We ran HSE06 on HfSe2 (Pbca) and found that its computed minimum direct band gap is 1.610 eV. In experiments on HfSe2 (1T, P-3m1), the smallest direct gap is 2.02 eV (reflectivity).

We ran TASK on H (P6_3/mmc) (under an applied pressure of 1 GPa) and found that its computed minimum direct band gap is 11.47 eV. As measured, H2 (solid, P63/mmc) has an optical gap of 10.9 eV (electronic excitation threshold at zero pressure).

We ran DD-RSH-CAM on Ba2Al2O5 (C2/m) and found that its computed minimum direct band gap is 7.152 eV.

We ran HSE06+D3 on CdSiS3 (R-3) (constrained to the ZnSiS3 lattice) and found that its computed minimum direct band gap is 2.475 eV.

When YScIn2N4 (P2/m) is calculated with r2SCAN0, the computed minimum direct band gap is 4.194 eV.

When Al7As4Sb3 (R3m) is calculated with HSE06, the computed minimum direct band gap is 1.244 eV.

We ran HSE06 on ordered Si0.5Ge0.5 (P-4m2) (uniaxial strain ∥ [100]: +3%) and found that its computed minimum direct band gap is 0.799 eV.

When CsIF6 (R-3) (+1% (10-10) biaxial strain) is calculated with HSE06, the computed minimum direct band gap is 5.302 eV.